Computed values

HSE06@PBE predicts that LuTaO₄ (space group P2/c) has a computed E_g of 6.30 eV.
DFT-PBE predicts that Pb5STe4 (space group I4/mmm) has an atomic volume of 33.9 Å³ per atom.
GLLB-SC predicts that HfSi₇C₈ (space group P3m1) has a hole conductivity effective mass (directional harmonic mean) of 0.832 m0.
r2SCAN+SOC predicts that ordered Hf₀.₂Ti₀.₈N (space group R-3m) has an average DOS within approximately ±0.2 eV of the Fermi level of 0.405 states/eV per atom.
PBE+D3(BJ) gives In4TeSeS2 (space group P3m1) (P3m1 order with 25% unlike pairs) a cell length a of 4.031 Å, a cell parameter along the c axis of 33.31 Å, a crystal density of 5.171 g/cm^3 and a nearest-neighbor distance averaged over all atoms of 2.650 Å.
PET-OMat-S (machine-learned potential) gives Co₂CuAl₂ (space group R-3m) a Voigt–Reuss–Hill shear modulus of 55.26 GPa, a Young's modulus (Voigt–Reuss–Hill average) of 145.3 GPa, a c11 of 192.0 GPa, a c12 of 109.8 GPa, a c13 of 77.23 GPa and a c33 of 266.2 GPa.
optB88-vdW predicts that TaMoS2Se2 (space group P3m1) (+1.5% biaxial strain in the (0001) plane) (remark: doubtful: the average over energy may be far from the value at the Fermi level itself, and can even change the other way) has an average DOS within approximately ±0.4 eV of the Fermi level of 0.363 states/eV per atom.
DFT-PBE predicts that Mn₂Si₅ (space group P4/mmm) has an enthalpy of formation of -0.20 eV/atom.
DFT-PBE predicts that a sheet of Nb2SnMoS8 (+1.6% uniaxial strain along a shortest lattice vector) has a cell length a of 6.959 Å, a unit-cell parameter b of 11.60 Å, a nearest-neighbor distance averaged over all atoms of 2.465 Å, a thickness t measured between outermost atomic centres of 3.175 Å, a shortest Mo–neighbor distance in the first coordination shell of 2.421 Å and a distance from molybdenum to the furthest atom in its first coordination sphere of 2.479 Å.
HSE06@PBE predicts that In₆GaAlN₈ (space group P3m1) (-3% uniaxial strain along [0001]) has a computed minimum direct band gap of 1.403 eV.
DFT (LDA) predicts that YAuOSe (space group R3m) has an average DOS within approximately ±0.2 eV of the Fermi level of 0.237 states/eV per atom and an average band velocity magnitude at E_F of 2.619 10⁵ m/s.
rVV10 gives 2H-WSe₂ (-3% biaxial strain in the (0001) plane) an atomic volume of 20.4 Å³ per atom. In the lab, unstrained WSe2 (P63/mmc) shows a volume of 20.15 Å³/atom (diffraction).
DFT (LDA) predicts that trigonal Te (remark: doubtful: the gap is so narrow that the bands may be crossed or inverted) has a computed minimum direct band gap of 0.116 eV. As measured, it has a band gap of 0.33 eV (298 K).
DFT-PBE gives AgAlTe₂ (space group P-3m1) (+1.5% biaxial strain in the (0001) plane) an atomic volume of 25.8 Å³ per atom. Experimentally, unstrained AgAlTe2 (I-42d) has a volume of 29.31 Å³/atom (diffraction).
DFT-r2SCAN gives tetragonal double perovskite Sr₂CdWO₆ (space group I4/m) a cell length a of 5.724 Å, a cell parameter along the c axis of 8.326 Å, a crystal density of 6.910 g/cm^3, a nearest-neighbor distance averaged over all atoms of 2.082 Å and a smallest separation between any tungsten atom and another atom of 1.917 Å.
PET-OMat-S (machine-learned potential) predicts that 24R-ZnS (space group R3m) (+3% biaxial strain in the (11-20) plane) has an atomic volume of 21.0 Å³ per atom. In experiments on unstrained ZnS (P63mc), the volume is 19.81 Å³/atom (diffraction).